Formula & Space group & System & Method & Remark & Result & measured \\
\hline
Ti₂Be₂Ga & Cmmm & - & r²SCAN & - & G-modulus 94 GPa; Young's modulus E 228 GPa & - \\
PrPdSnH2 & P63/mmc & - & HSE & 4f levels left out & calculated energy band gap 0.00 eV & - \\
Rh2IrTe6 & C2/m & - & r2SCAN, for its lowest face & - & surface energy γ 0.51 J/m^2; WF 5.10 eV & - \\
RhSb2 & P21/c & (010) surface & r²SCAN & - & WF 4.68 eV & - \\
B2 LuCd & - & - & r²SCAN & - & ρ 9.82 g/cm³; formation energy with respect to competing phases -105 meV per atom; crystal binding energy relative to isolated atoms 3.02 eV per atom; total DOS at the Fermi energy 0.60 per eV per atom & - \\
As₂Se₂S & C2/m & sodium interstitial (Naᵢ) & the study of a defect (r2SCAN+rVV10, against HSE06's band edges) & - & formation energy of the defect with the Fermi level at mid-gap, under growth conditions that favour it 0.42 eV; interstitial formation energy at mid-gap (elemental reference) -1.84 eV & - \\
NaAg15Al16Te8Se24 & P1 & (110) surface & r²SCAN & - & γ_surf 0.42 J/m^2 & - \\
perovskite calcium titanate & Pnma & - & DD-r2SCANH & - & difference between the lowest direct and fundamental band gaps (E_dir − E_g) in DD-r2SCANH 0.00 eV & - \\
NaAg₂SbO₄ & P4₁22 & - & r²SCAN & - & bulk modulus B_0 81 GPa & - \\
silver subfluoride (Ag₂F) & P-3m1 & (01-11) face & the study of adsorption in BEEF-vdW (on RPBE's structures) & - & BEEF-vdW ensemble uncertainty in the O adsorption energy 0.31 eV; BEEF-vdW ensemble standard deviation of the OOH adsorption energy 0.38 eV; Bayesian error estimate (BEEF-vdW) for the difference in oxygen and OOH adsorption energies 0.20 eV & - \\
Ba₂In & Pnma & - & r²SCAN & the magnetic order is undecided & maximum magnetic moment on an individual atom 0.14 μ_B; magnetization 0.04 T; magnitude of the spin polarization at the Fermi level 18 % & - \\
Li₂TeCl₆ & P321 & - & HSE06 with spin-orbit coupling & - & difference between the direct and fundamental band gaps (HSE06+SOC) 0.00 eV; HSE06 band gap reduction due to spin-orbit coupling 0.44 eV & - \\
BaCaBi3 & Imm2 & - & r2SCAN+rVV10 & - & formation energy from the elements -0.81 eV per atom & - \\
TaPd & P4/nmm & - & r2SCAN, harmonic & - & frequency of the lowest-lying optic mode at the Brillouin-zone centre (r²SCAN, imaginary taken as negative) 135 cm^-1; frequency of the top phonon branch at Γ at the r2SCAN level, ignoring LO-TO splitting 198 cm^-1; lowest r2SCAN vibrational frequency among modes that double the unit cell (negative for an imaginary mode) 55 cm^-1; wavenumber of the largest imaginary mode at the r²SCAN level (written as negative, 0 if absent) 0 cm^-1; maximum phonon frequency (r2SCAN) 211 cm^-1; ⟨ω_ph⟩ (r2SCAN) 138 cm^-1 & - \\
LiIr₂Zn₄ & I4/mmm & - & r²SCAN & - & bulk modulus B_0 143 GPa & - \\
Cr₃CN & Cmcm & - & r²SCAN & - & maximum magnetic moment on an individual atom 2.05 μ_B; magnetization 0.00 T; magnitude of the spin polarization at the Fermi level 0.00 % & - \\
strontium pyroborate & P2₁/c & (001) face & the study of adsorption in HSE06+D4 (starting from r2SCAN's structures) & - & H₂O adsorption energy (HSE06+D4) -0.68 eV; NH₃ adsorption energy (HSE06+D4) -0.60 eV; E_ads(H₂O) − E_ads(NH₃) (HSE06+D4) -0.08 eV & - \\
BaOsB & P4/nmm & - & r²SCAN & - & maximum magnetic moment on an individual atom 0.16 μ_B; magnetization 0.00 T; magnitude of the spin polarization at the Fermi level 0.00 %; FM stabilisation energy against the most favourable competing order -23 meV per magnetic atom & - \\
Sc4SbS3 & C2/m & - & r2SCAN+rVV10 & - & G-modulus 57 GPa; Young's modulus E 142 GPa & - \\
3R-copper scandium oxide & - & - & HSE & - & atomic volume 12.8 Å³/atom & volume = 12.75 Å³/atom (diffraction) \\
Zn₂Mn₂Nb₂O₉ & P-3c1 & - & r²SCAN & - & atomic volume 11.2 Å³/atom & Zn2Mn2Nb2O9 (P3c1): volume = 11.46 Å³/atom (diffraction) \\
Ag₄In₄PoO₄(SeO₄)₇ & Cm & - & r2SCANh & - & calculated band-gap energy (incl. SOC) 1.41 eV; ρ 5.06 g/cm³; formation energy with respect to competing phases 56 meV per atom & - \\
Pd₅Sn₂ & Ibam & compare: mixture & GGA-PBEsol & - & volume calculated with the PBEsol functional 16.41 Å³/atom; PBEsol formation energy -0.523 eV per atom & - \\
CaGeSe2 & P21/c & - & DD-RSH-CAM with spin-orbit coupling & - & calculated energy band gap 1.45 eV & - \\